Calculated properties

Crystal; Symmetry; System; Method; Remark; Mean atomic volume [A^3/atom]; lab value
tetragonal PSbSr; P4/nmm, no. 129; (001) biaxial strain, ε = +0.8%; PBE+D3; -; 29.5; -
PtNiSi2; Pmn21; +0.8% biaxial strain in the (100) plane; MACE-MPA-0 (machine-learned potential); -; 13.9; -
AgCrS2; R3m; -2% biaxial strain in the (0001) plane; PET-OMat-S (machine-learned potential); -; 18.0; unstrained AgCrS2 (R3m): volume 18.11 Å³/atom (diffraction)
TiAl; P-6m2; at 8 GPa; RPBE; -; 15.9; -
wurtzite CdSe; -; -; MS2; -; 28.7; volume 28.05 Å³/atom (diffraction)
Au2SiP2; Cmcm; at 3 GPa; PET-OMAD-S (machine-learned potential); -; 18.5; -
Ga6N5P; Cm; -; PBE; -; 13.1; -
VTiSi2; Cmmm; -1.5% uniaxial strain along [001]; MS2; -; 13.7; -
trigonal SeTe5Zn6; P31m, no. 157; -; r2SCAN; -; 27.6; -
tetragonal Ba2FeNbO6; P4/mmm, no. 123; -; LDA+U; "not the ground state; doubtful"; 13.1; -
trigonal CHfNZr; P3m1, no. 156; [1-100] axis strained uniaxially by +1.2%; PBEsol; -; 12.1; -
kesterite-type Cu2Se4SnZn; -; (001) biaxial strain, ε = -2.25%; SevenNet-0 (machine-learned potential); -; 23.6; unstrained Cu2Se4SnZn (I-42m): volume 22.93 Å³/atom (diffraction)
Ta4NbC5; I4/mmm; at 2 GPa; PET-OMAD-S (machine-learned potential); -; 10.9; -
Sc3CdC; Pm-3m; -; SCAN; -; 18.7; -
alpha-CsFO2S; -; (001) biaxial strain, ε = -2%; PET-OMat-S (machine-learned potential); -; 23.4; -
monoclinic O6SnTi2; C2, no. 5; -; rigid-ion Morse (force field); doubtful; 20.7; -
cubic perovskite O3SrZr; -; -; r2SCAN; -; 14.3; O3SrZr (Pnma): volume 13.79 Å³/atom (diffraction)
hexagonal AgAl2Cu; P-6m2, no. 187; (0001) biaxial strain, ε = -1%; PET-MAD-S 1.6 (machine-learned potential); -; 14.8; -
SnS2; Fd-3m; +2% uniaxial strain along [110]; PET-MAD-S 1.6 (machine-learned potential); -; 23.8; -
trigonal AgPtRu2; P3m1, no. 156; at p = 12 GPa; PET-MAD-S 1.6 (machine-learned potential); -; 14.1; -
monoclinic As2BaPd2; C2/m, no. 12; -; LDA; -; 20.4; -
trigonal Mo4S4Se3Te; P3m1, no. 156; (0001) biaxial strain, ε = +0.75%; PBE+D3(BJ); -; 19.1; -
orthorhombic AgCl5Na4; Immm, no. 71; (001) biaxial strain, ε = -3%; CHGNet 0.3.0 (machine-learned potential); -; 22.2; -
CdHgZn3Te5; Cm; +2% uniaxial strain along [001]; PBE+D4; -; 31.1; -